## TlAuI2 (space group C2/m), +0.5% uniaxial strain along [001]
PBEsol results
strain energy: 0.033 meV per atom
uniaxial stress (tension positive): 0.058 GPa

## GaGeO3 (space group P-31m)
PBEsol results
Debye temperature derived from elastic moduli: 485.1 K

## LaPtIrGe2 (space group I-4m2)
HSE06 results
average volume per atom: 18.6 Å^3/atom

## TaTiVN3 (space group P-6)
SevenNet-0 (machine-learned potential) results
heat of formation: -1.06 eV atom⁻¹

## PtIn2 (space group Fm-3m), +1.2% biaxial strain in the (111) plane
PBEsol results
average volume per atom: 21.8 Å^3/atom
lab value: unstrained PtIn2 (Fm-3m): volume = 21.37 Å³/atom (diffraction)

## YCuTl5 (space group P4/mmm)
WC results
mean density of states in a window of roughly ±0.2 eV centred on EF: 0.534 states/eV per atom

## Ga3P2Sb (space group I-4m2), +1.6% biaxial strain in the (001) plane
PBEsol results
remark: without LO-TO splitting
highest Γ-point phonon frequency: 334 cm-1
lab value: Ga3P2Sb (alloy, F-43m): highest zone-centre phonon = 335 cm⁻¹ (film, Raman scattering)

## BiSbSiO5 (space group Cm)
PBEsol results
bulk modulus B: 72 GPa